We ran LDA on ScGa2Al3 (space group No. 115) and found that its volume is 17.3 Å³ per atom.
When Al4Se3SCl4 (space group No. 156) is calculated with r2SCAN+D3(BJ), the volume is 25.2 Å³ per atom.
When TiCr3Al2 (space group No. 123) is calculated with PET-OMat-S (machine-learned potential), the volume is 14.3 Å³ per atom.
We ran MACE-MPA-0 (machine-learned potential) on CuV2Te4 (space group No. 12) and found that its volume is 23.2 Å³ per atom.
We ran BLYP on MoPt4 (space group No. 87) and found that its volume is 16.5 Å³ per atom.
When CaCuP (space group No. 194) is calculated with r2SCAN, the volume is 18.4 Å³ per atom.
We ran PBEsol on ZrNbZn (space group No. 107) and found that its volume is 17.7 Å³ per atom.
In experiments on SbOCl (P21/c), the volume is 22.66 Å³/atom (diffraction). We ran HSE06+D3 on antimony oxychloride (space group No. 129) and found that its volume is 18.0 Å³ per atom.
When Mg2HfZn3 (space group No. 123) is calculated with HSE06, the volume is 17.9 Å³ per atom.
We ran LDA on MgHgS2 (space group No. 166) and found that its volume is 22.9 Å³ per atom.
When Y2ZrNiCu2Al3 (space group Amm2) is calculated with HSE06 (remark: doubtful: it relaxed to a cell whose proportions differ from the given one's by over 8%), the volume is 18.0 Å³ per atom.
We ran PBEsol+D3(BJ) on Sr2AuP (space group R3m) and found that its volume is 29.1 Å³ per atom.
We ran PBEsol on CaMg2Cu3 (space group No. 123) and found that its volume is 17.1 Å³ per atom.
When Hf2TiSe6 (space group R-3) (+3% biaxial strain in the (0001) plane) is calculated with rVV10, the volume is 25.7 Å³ per atom.
In experiments on LaVO4 (P21/c) at ambient pressure, the volume is 13.90 Å³/atom (293 K, diffraction). When tetragonal lanthanum vanadate (under 4.5 GPa) is calculated with CHGNet 0.3.0 (machine-learned potential), the volume is 14.9 Å³ per atom.
When ScSbO4 (space group No. 14) is calculated with r2SCAN+D3(BJ), the volume is 11.7 Å³ per atom.
When TaIrPtNi (space group I-4m2) is calculated with HSE06, the volume is 14.2 Å³ per atom.
We ran MACE-MPA-0 (machine-learned potential) on RbFeO6Cl (space group No. 149) and found that its volume is 16.1 Å³ per atom.
Experiment gives InN (P63mc) a volume of 15.39 Å³/atom (diffraction). When rock-salt InN (space group Fm-3m) is calculated with PBEsol, the volume is 12.6 Å³ per atom.
We ran HSE06 on Ag5Sn (space group No. 155) (under biaxial strain of +3.6% in the (10-10) plane) and found that its volume is 19.2 Å³ per atom.
We ran LDA on rock-salt tin arsenide (under 1 GPa) and found that its volume is 22.5 Å³ per atom.
When TiHfS2Se2 (space group No. 164) (under 6 GPa) is calculated with rVV10, the volume is 20.3 Å³ per atom.
We ran r2SCAN on Cd4SeTe3 (space group No. 123) and found that its volume is 26.9 Å³ per atom.
We ran PBEsol on V2Os3 (space group No. 139) and found that its volume is 13.6 Å³ per atom.
We ran PET-OMat-S (machine-learned potential) on GeSi2 (space group P-3m1) (-3% biaxial strain in the (0001) plane) and found that its volume is 20.4 Å³ per atom.
When CaNbVO6 (space group No. 8) is calculated with HSE06, the volume is 13.0 Å³ per atom.
We ran HSE06 on BaAuAs (space group No. 187) and found that its volume is 27.5 Å³ per atom.
We ran r2SCAN+D3(BJ) on SrAgSi3 (space group No. 107) (under biaxial strain of +1.2% in the (110) plane) and found that its volume is 19.6 Å³ per atom.
When NaMgSbO4 (space group I-4) (at 20 GPa) is calculated with r2SCAN, the volume is 11.2 Å³ per atom.
When MgHfN2 (space group No. 141) ([100] axis strained uniaxially by +2.4%) is calculated with PET-OMat-S (machine-learned potential), the volume is 11.4 Å³ per atom.
When Ga2In2TeS3Se2 (space group No. 1) is calculated with PBEsol, the volume is 26.2 Å³ per atom.
When TaNi6In (space group No. 187) is calculated with r2SCAN+rVV10, the volume is 12.1 Å³ per atom.